First-principles data

compound  space group  system  method  remark  result  observed
Bi2NiO4  P42/mbc  -  r2SCAN  -  calculated band-gap energy 1.48 eV  -
4H-MnSrO3  P63/mmc, no. 194  -  r2SCAN  -  ρ 5.46 g cm⁻³; formation energy with respect to competing phases -37 meV atom⁻¹; crystal binding energy relative to isolated atoms 5.34 eV atom⁻¹  -
Al31ZnIr32  R3m, no. 160  -  r2SCAN  -  ρ 13.56 g cm⁻³; formation energy with respect to competing phases 63 meV atom⁻¹; crystal binding energy relative to isolated atoms 6.28 eV atom⁻¹; Fermi-level density of states 0.19 per eV per atom  -
Al2Cd3Ge3O12 garnet  -  -  HSE06  -  calculated smallest direct band-gap energy Eg,dir 4.26 eV  -
BeZrHfGe3Se  P4/nmm, no. 129  -  r2SCAN  -  ΔEf -0.71 eV atom⁻¹  -
InAu7CuNb  Cm, no. 8  -  HSE06  the magnetic order is undecided  site magnetic moment (max.) 0.66 μ_B; volume magnetization μ0M 0.00 T; E(lowest non-FM order) − E(FM) -11 meV per magnetic atom  -
Mg3Y2ONSe3Br  P21/m, no. 11  (11-3) slab  r²SCAN+rVV10  -  ionization energy 4.75 eV  -
AlInAuAgTh  P4/nmm, no. 129  -  r2SCAN  -  atomic volume 21.7 Å³ per atom  -
BiCu  Pmma, no. 51  -  r2SCAN  -  ΔEf 0.09 eV atom⁻¹  -
SnPa2O6  P-1, no. 2  -  r2SCAN  -  ρ 8.66 g cm⁻³; formation energy with respect to competing phases 56 meV atom⁻¹; crystal binding energy relative to isolated atoms 6.92 eV atom⁻¹  -
AlPrO3  R-3c, no. 167  ion: H, by: interstitial, directions: 3  r²SCAN (on a learned potential's structures, which DFT didn't relax again where its forces were small, with any size correction from that potential's own relaxations)  here with no correction for the supercell's size  3D migration barrier of interstitial H 0.34 eV  -
MgSe  P42/mnm, no. 136  -  r2SCAN  -  ΔEf -1.45 eV atom⁻¹  MgSe (phase not stated): formation enthalpy -272.9 kJ/mol
Be2CoFe  I4/mmm, no. 139  (105) slab  r2SCAN  -  surface energy 2.71 J/m²  -
KSn6Ge24MoTe32  R3m, no. 160  -  r²SCAN+rVV10  -  ρ 6.06 g cm⁻³; formation energy with respect to competing phases 72 meV atom⁻¹; crystal binding energy relative to isolated atoms 3.29 eV atom⁻¹  -
AlPdF5  C2/c, no. 15  (001) slab  the study of adsorption in HSE06 (starting from r²SCAN's structures)  -  adsorption energy E_ads of CO calculated with the HSE06 hybrid functional -0.85 eV  -
PbMg31Zn8O40  I4/m  -  the study of doping limits (r²SCAN, against HSE06's band edges)  -  p-type dopability limit above the valence band edge -0.68 eV; CBM energy minus n-type Fermi-level pinning energy 3.25 eV  -
Nb31Se4S4  C2/m  -  r2SCAN  -  ΔEf -0.43 eV atom⁻¹  -
pyrite-type CdS2  Pa-3  -  LDA  -  bulk modulus B 76 GPa  -
Ni5Ge2  Cmmm, no. 65  -  r2SCAN  -  calculated band-gap energy 0.00 eV  -
Cr4Sb2O9  C2/c, no. 15  -  r²SCAN+U  -  bulk modulus B 123 GPa  -
Hf15N16  P-3m1, no. 164  -  r²SCAN+rVV10  -  modulus of rigidity (G) 182 GPa; modulus of elasticity 444 GPa  -
Hf2GeAs3  P-4m2, no. 115  -  r2SCAN  -  modulus of rigidity (G) 54 GPa; modulus of elasticity 141 GPa  -
La2Se3  R-3c, no. 167  -  HSE06  -  atomic volume 33.5 Å³ per atom  -
scheelite-type VLuO4  -  ion: O, by: vacancy, directions: 3  r²SCAN+U (on a learned potential's structures, which DFT didn't relax again where its forces were small, with any size correction from that potential's own relaxations)  -  3D O vacancy migration barrier 1.09 eV  -
OsCo2Ge2As4  P21/c, no. 14  -  r2SCAN  -  ρ 8.81 g cm⁻³; formation energy with respect to competing phases 68 meV atom⁻¹; crystal binding energy relative to isolated atoms 4.23 eV atom⁻¹; Fermi-level density of states 0.18 per eV per atom  -
Ag2HgSI2  Cmc21  -  G0W0 with spin-orbit coupling  -  calculated band-gap energy 2.52 eV  -
Sc2BiTe  Pbcm  -  r²SCAN+rVV10  -  surface energy for the energetically favored orientation and termination 0.91 J/m²; work function of the most stable termination of the lowest-energy surface 4.20 eV  -
Al8Fe5  I4/m, no. 87  -  r2SCAN  -  magnetization M 0.00 μ_B/atom  -
Ru2CuO6  P321, no. 150  (10-10) slab  r2SCAN  -  r²SCAN adsorption energy of H -1.19 eV; adsorption energy of OOH calculated with the r²SCAN functional 3.32 eV; difference in adsorption energy (H minus OOH) at the r2SCAN level -4.51 eV  -
beta-Ga2Se3  Cc  -  r²SCAN+rVV10  -  bulk modulus B 38 GPa  bulk modulus 51 GPa (powder, high-pressure X-ray diffraction)
N3H12NaSn4F12  P1, no. 1  -  r²SCAN+rVV10  -  EST(h⁺) 1.35 eV; depth of the in-gap state of the self-trapped hole 3.17 eV  -
Bi2NiY2  R3m, no. 160  (01-12) slab, no spin  r²SCAN+rVV10  -  surface energy 1.28 J/m²  -